Simulation summary

Formula, Space group, System, Theory, Remark, Volume [Å³ per atom], expt.
Mn5Ga2Ge, I-4m2, -1% biaxial strain in the (001) plane, DFT (PBEsol), not the ground state, 12.1, -
scandium iridium palladium silicide (Sc2Ir3PdSi4), P-4m2, -, DFT (PBEsol), -, 15.7, -
monoclinic silver(I) carbonate, -, -, DFT (PBEsol), doubtful: it relaxed to a cell whose proportions differ from the given one's by over 8%, 12.3, volume 12.57 Å³/atom (diffraction)
silver iron gallium telluride (AgFe2GaTe4), Fmm2, -, DFT (PBEsol), not the ground state, 27.6, -
V3Te4, R-3, -, DFT (PBEsol), -, 23.0, V3Te4 (C2/m): volume 22.29 Å³/atom (diffraction)
Ta6FeC3S6, C2/m, -, DFT (PBEsol), -, 14.1, -
Ru-Pt-Ni compound Ru7PtNi2, P3m1, -, DFT (r2SCAN), -, 13.2, -
Fe5BPb2, I4/mcm, -, PET-OMat-S (machine-learned potential), -, 14.9, -
SrAu2GeTe4, I222, -, DFT (PBEsol), -, 29.9, -
W-Co-Ni compound WCoNi2, I4/mmm, -, DFT (r2SCAN), -, 11.5, -
CCl2OS, P21/c, -, rVV10, -, 20.9, "volume 22.16 Å³/atom (130 K, diffraction)"
CuSnGeO5, C2/c, -, DFT (r2SCAN), -, 12.0, -